At the DFT (PBE) level, InGa3As2Sb2 (Pm) (-3% biaxial strain in the (001) plane) shows a volume of 27.3 Å³ per atom.
According to DFT (PBEsol), TiWO₄ (Cmmm) (under +2.25% shear between [100] and [010]) has a density of states within about 0.2 eV of the Fermi level of 0.583 states/eV per atom, an energy relative to the unstrained cell of 0.769 meV/atom and a shear stress of 1.018 GPa.
At the PET-OMAD-S (machine-learned potential) level, W₂HfN₃ (P3̄m1) shows a shear modulus (Hill average) of 122.3 GPa, a Young's modulus (Hill average) of 329.2 GPa, an elastic constant C11 of 505.6 GPa, an elastic constant C12 of 247.4 GPa, an elastic constant C13 of 308.2 GPa and an elastic constant C33 of 453.3 GPa.
According to HSE03, ScGaAl2O6 (R32) (R32 order with 75% unlike pairs) has a computed band gap of 6.29 eV.
At the DFT (PBE) level, AlGaNSb (Pmm2) shows a density of 5.093 g/cm³, a mean distance to the nearest neighbour of 2.159 Å, a lattice constant a of 3.295 Å, a lattice constant b of 4.024 Å, a lattice constant c of 5.716 Å and a mean distance from the Sb site to its 4 nearest neighbours of 2.721 Å.
According to rSCAN, ZnMg₂O₃ (P3̄m1) (+1% isotropic strain within the (0001) plane) has a computed smallest direct gap of 4.110 eV.
According to DFT (PBE), SnRuSr₂O₆ (C2/m) has a shortest distance from O to its first shell of neighbours of 2.015 Å and a longest distance from O to its first shell of neighbours of 2.094 Å.
At the DFT (PBEsol) level, NbVSe₄ (Cmmm) (+1% isotropic strain within the (001) plane) shows a density of states within about 0.2 eV of the Fermi level of 0.731 states/eV per atom, a spin polarisation near the Fermi level of 16.73 %, a largest spin moment on one atom of 0.514 μB, an energy relative to the unstrained cell of 2.368 meV/atom and a mean in-plane stress, positive in tension of 1.800 GPa.
According to BLYP, Ga₂BiScO₆ (R3) (remark: without LO-TO splitting) has a top optical phonon of 579 cm⁻¹.
According to WC, ZnAg₃ (Pm3̄m) has a volume of 16.1 Å³ per atom.
At the DFT (PBE) level, In₂NP (R3m) (+2% isotropic strain within the (0001) plane) shows a lattice constant a of 3.958 Å, a lattice constant c of 38.13 Å, a density of 5.290 g/cm³, a mean distance to the nearest neighbour of 2.326 Å, a shortest distance from N to its first shell of neighbours of 2.183 Å and a longest distance from N to its first shell of neighbours of 2.357 Å.
According to rSCAN, SiSn (I4̄m2) has a density of states within about 0.2 eV of the Fermi level of 0.384 states/eV per atom and a mean Fermi velocity of 12.75 10⁵ m/s.
At the MACE-MPA-0 (machine-learned potential) level, ZrCu₂P₂ (P3̄m1) shows a volume of 15.5 Å³ per atom.
As measured, PbHfO3 (Pbam) has a band gap of 3.4 eV (perovskite, optical measurement). At the HSE06@PBE level, lead hafnate (Pbam) shows a computed smallest direct gap of 3.754 eV.
According to PBE0@PBE, Mo₂WS₆ (P3m1) (+2% strain applied along the [112̄0] axis) has a computed band gap of 1.94 eV.
According to rev-vdW-DF2, NbTiN₂ (P4/mmm) has a volume of 10.2 Å³ per atom.
According to DFT (PBE), HgKSb (P6₃/mmc) has an energy of formation of -0.37 eV per atom.
According to LAK, PbHfGeSiO₈ (P1̄) has a mean electron mass of 0.40 electron masses.
As measured, unstrained Ni2Ta (I4/mmm) has a volume of 13.11 Å³/atom (diffraction). According to DFT (PBE), MoSi2-type Ni₂Ta (+1.5% isotropic strain within the (100) plane) has a volume of 13.4 Å³ per atom.
According to rigid-ion Morse (force field), Sn₂CoMnO₆ (R3) (-3.6% isotropic strain within the (0001) plane) has a volume of 11.2 Å³ per atom.
According to DFT (PBE), Zr₂SrBaO₆ (I4̄2m) has a volume of 14.7 Å³ per atom.
At the DFT (PBE) level, Ga₃Ir₂La₂Sb₃ (Cm) shows a lattice constant a of 11.64 Å, a lattice constant b of 4.644 Å, a lattice constant c of 9.325 Å, a density of 8.817 g/cm³, a mean distance to the nearest neighbour of 2.661 Å and a β of the conventional cell of 112.5 °.
According to PET-OMat-S (machine-learned potential), a sheet of Sb2SeTe2 has an energy of formation of -0.16 eV per atom.
According to DFT (PBEsol), W3MoO12 (P4/mmm) (+1.12% shear strain between [100] and [001]) (remark: doubtful: the gap is so narrow that the bands may be inverted) has a hole mass (harmonic mean over directions) of 1.733 m_e.
Experiment gives HfSiO4 (tetragonal, I41/amd) a density of 7 g/cm³ (298 K). According to DFT (PBEsol), hafnium silicate (Cmmm) has a density of 7.373 g/cm³, a mean distance to the nearest neighbour of 1.849 Å, a lattice constant a of 6.334 Å, a lattice constant b of 6.516 Å, a lattice constant c of 2.953 Å and a mean distance from the Hf site to its 6 nearest neighbours of 2.055 Å.
At the SevenNet-0 (machine-learned potential) level, Pt₃RuZr₄Si₄ (Pm) (+3% strain applied along the [010] axis) shows an energy relative to the unstrained cell of 3.493 meV/atom and a uniaxial stress, positive in tension of 2.289 GPa.
At the PET-OMat-S+D3(BJ) (machine-learned potential) level, ScLaBr₄Cl₂ (Pm) (-1.5% strain applied along the [001] axis) shows a volume of 28.7 Å³ per atom.
According to HSE06@PBE, Cd₄Te₃Se (P4̄3m) has a computed band gap of 1.42 eV.
At the WC level, CdPbTe₂ (P3m1) shows a computed band gap of 0.62 eV.
At the r2SCAN meta-GGA level, Ba4Y2Co6O13 (Fmmm) shows a net moment of 0.00 μB per atom.
According to r2SCAN meta-GGA, WNbAl10 (P312) (remark: doubtful) has a density of states within about 0.4 eV of the Fermi level of 0.269 states/eV per atom.
As measured, unstrained LaAlO3 (cubic, Pm-3m) has a = 3.792 Å (cubic cell). As measured, unstrained LaAlO3 (rhombohedral perovskite, R-3c) has a density of 6.51 g/cm³. According to DFT (PBE), cubic perovskite lanthanum aluminate (+1.5% isotropic strain within the (111) plane) has a lattice constant a of 3.849 Å, a density of 6.230 g/cm³, a mean distance to the nearest neighbour of 2.080 Å, a shortest distance from O to its first shell of neighbours of 1.925 Å, a longest distance from O to its first shell of neighbours of 1.925 Å and a strain normal to the (111) plane of -0.693 %.